First-principles data

According to DFT-r2SCAN, BaB5O4 in Pmn21 has a cell volume per atom of 9.8 Å3/atom.
At the DFT-HSE06 level, MgK2GeTe4 in I-42m shows a calculated Eg^dir of 1.50 eV.
At the r2SCAN+U level, Cu2O(SeO3) in Cc (remark: not an altermagnet, but too close in energy to one to be ranked) shows a spin polarisation of the current along its most favourable direction of 0.00 %, a maximal altermagnetic spin-splitting energy of 0.00 eV and a mean altermagnetic band splitting of 0.000 eV.
According to derived from DFT (r2SCAN), ZnGe2(NH3)2(CH3)2SeS3 in P1 (start: r²SCAN) has a r²SCAN bandgap before the G₀W₀ correction of 2.95 eV.
According to DFT-r2SCAN, LuNaGe in P63/mmc has a magnetic moment of 0.00 μB per atom.
According to r2SCAN+rVV10, CrAlGeSe5 in P21/c has a formation energy from the elements of -0.68 eV/atom.
At the r2SCAN+U+rVV10 level, CrCoF7 in C2/m shows a magnetic moment of 0.00 μB per atom.
At the G₀W₀@HSE06 level, CuMn(CO3)2 in P-1 (start: HSE06) shows a G₀W₀(HSE06) fundamental gap of 4.34 eV, a minimum direct quasiparticle gap within a single spin channel (G_0W_0, HSE06 starting point) of 4.39 eV, a CBM spin splitting ΔE_CBM (G₀W₀/HSE06) of 2.56 eV and a VBM exchange splitting ΔEex (G₀W₀/HSE06) of 1.07 eV.
According to DFT-r2SCAN, Al5NiFe3Cr in P4mm has a density of 5.51 g/cm3, an energy above the lowest-energy combination of other phases of 53 meV per atom, an E_coh of 4.29 eV/atom and a DOS at the Fermi level of 0.37 per eV per atom.
At the r2SCAN+rVV10 level, HgAuSr2GeAs in Pmma shows a modulus of rigidity of 35 GPa and a modulus of elasticity of 88 GPa.
At the DFT-r2SCAN level, Cu3RuSi3 in P-3m1 shows a magnetic moment of 0.00 μB per atom.
At the DFT-r2SCAN level, Fe3MnB2 in Fmm2 shows a formation energy from the elements of -0.24 eV/atom.
According to DFT-r2SCAN, PdB in P-3m1 has a magnetic moment of 0.00 μB per atom.
According to AFQMC on cohesion (with the RPA's size correction), Cd4TeSeS2 in I-42m has an E_coh (AFQMC) of 2.64 eV/atom and a ratio of the correlation contribution to the total cohesive energy of 41 %.
At the r2SCAN+rVV10 level, aluminum orthophosphate in C2 shows a magnetic moment of 0.00 μB per atom.
According to DFT-r2SCAN, c-trizirconium tetranitride in I-43d has a bulk elastic modulus of 194 GPa. As measured, it has a bulk modulus of 213 GPa (equation of state).